DFT results

Calculations on Pb2AlTaO6 (R-3) with AM05 yield a calculated minimum vertical band gap of 2.669 eV.

With LDA, we obtain for MgLi₂GeSe₃S (P1) an atomic volume of 22 Å³/atom.

With PET-MAD-S 1.6 (machine-learned potential), we obtain for GaAg₂Rh (P4/mmm) a single-crystal elastic constant C44 of 61.23 GPa, a polycrystalline Poisson's ratio ν (Hill average) of 0.323, a polycrystalline longitudinal elastic wave velocity vl of 4.344 km/s, a polycrystalline transverse sound velocity of 2.219 km/s and a Debye temperature ΘD from the average sound velocity of 296.6 K.

With rev-vdW-DF2, we obtain for Pt₂Si (I4/mmm) (+2% uniaxial deformation along [001]) an atomic volume of 16 Å³/atom. When unstrained Pt2Si (I4/mmm) is measured, the volume is 15.49 Å³/atom (diffraction).

Calculations on Al₂Hf₃B₄ (R32) (+0.8% uniaxial deformation along [11̄00]) with r2SCAN yield a mean density of states in a window of roughly ±0.2 eV centred on EF of 0.126 states/eV per atom, a strain-induced change in total energy of 0.747 meV/atom and a uniaxial tensile stress (negative in compression) of 2.353 GPa.

Calculations on HfV2MoO6 (R3) with PBEsol (remark: doubtful) yield a softest optical mode frequency at q = 0 (negative if unstable) of 112.2 1/cm.

With r2SCAN, we obtain for NaAcSbH (P-6m2) an atomic volume of 24 Å³/atom.

Calculations on MnEuSbF (Pmmn) (external pressure of 3 GPa) with PBEsol yield a magnetic moment of 0.0 μB/atom.

Calculations on Ti4InC2S (P-6m2) with PBEsol yield a B0 of 160 GPa.

With r2SCAN, we obtain for ordered AlAs₀.₆Sb₀.₄ (Imm2) a ΔEf of -0.5 eV/atom.

Calculations on AlCuPt₂ (Cmmm) with r2SCAN yield a mass per unit volume of 14.45 g/cm3, a ⟨dNN⟩ of 2.642 Å, a cell length a of 5.610 Å, a b of 6.907 Å, a lattice parameter c of 2.852 Å and a shortest interatomic distance involving Pt of 2.642 Å.

Calculations on YRb₂CsI₆ (R3) with HSE06 (remark: doubtful) yield a mh* (harmonic average over directions) of 5.936 m0.

With r2SCAN, we obtain for NbRu2Al (Fm-3m) (-0.8% uniaxial strain along [001]) an atomic volume of 15 Å³/atom. Measurements on unstrained NbRu2Al (Fm-3m) find a volume of 14.43 Å³/atom (diffraction).

With r2SCAN, we obtain for ZrHfLa₂O₇ (Cm) (external pressure of 10 GPa) (remark: without LO-TO splitting) a highest optical phonon frequency at Γ of 686 1/cm.

With PBEsol, we obtain for ScAl2CNO (R-3m) (-1.5% uniaxial strain along [11-20]) a softest optical mode frequency at q = 0 (negative if unstable) of 109.5 1/cm.

Calculations on ordered Zr₂PSe₁.₅S₀.₅ (Pm) (-2.25% uniaxial deformation along [100]) with LDA yield a calculated Eg of 0.0 eV.

With HSE06, we obtain for B1 ZnO (+1% uniaxial deformation along [001]) a softest optical mode frequency at q = 0 (negative if unstable) of 199.3 1/cm.

With WC, we obtain for BaCa2O3 (Immm) a mh* (harmonic average over directions) of 0.865 m0.

With PBEsol, we obtain for corundum-type Ga₂O₃ ((101̄0) plane strained biaxially by -2.4%) a softest optical mode frequency at q = 0 (negative if unstable) of 158.1 1/cm, an ε∞ (isotropic average) of 4.366 and a n∞ (orientational average) of 2.089. As measured, Ga2O3 (R-3c) has a refractive index of 2.01 (film, 269 nm, at 633 nm, spectroscopic ellipsometry). As measured, unstrained Ga2O3 (α, corundum, R-3c) has an electronic permittivity of 3.69.

Calculations on Ti3Te (Pm-3n) with SCAN+rVV10 yield a ΔEf of -0.4 eV/atom.

Calculations on Hg4Se3S (Amm2) (-1.5% uniaxial strain along [010]) with MACE-MPA-0 (machine-learned potential) yield an atomic volume of 32 Å³/atom.

Calculations on Be₂CdS₂Se (Imm2) (+1.6% uniaxial deformation along [100]) with r2SCAN yield a strain-induced change in total energy of 1.559 meV/atom and a uniaxial tensile stress (negative in compression) of 1.681 GPa.

Calculations on PtZrHfTe₆ (P3m1) with rVV10 yield a ΔEf of -0.6 eV/atom.

Calculations on Cd₃LiRbO₄ (Cm) with r2SCAN yield a ΔEf of -1.4 eV/atom.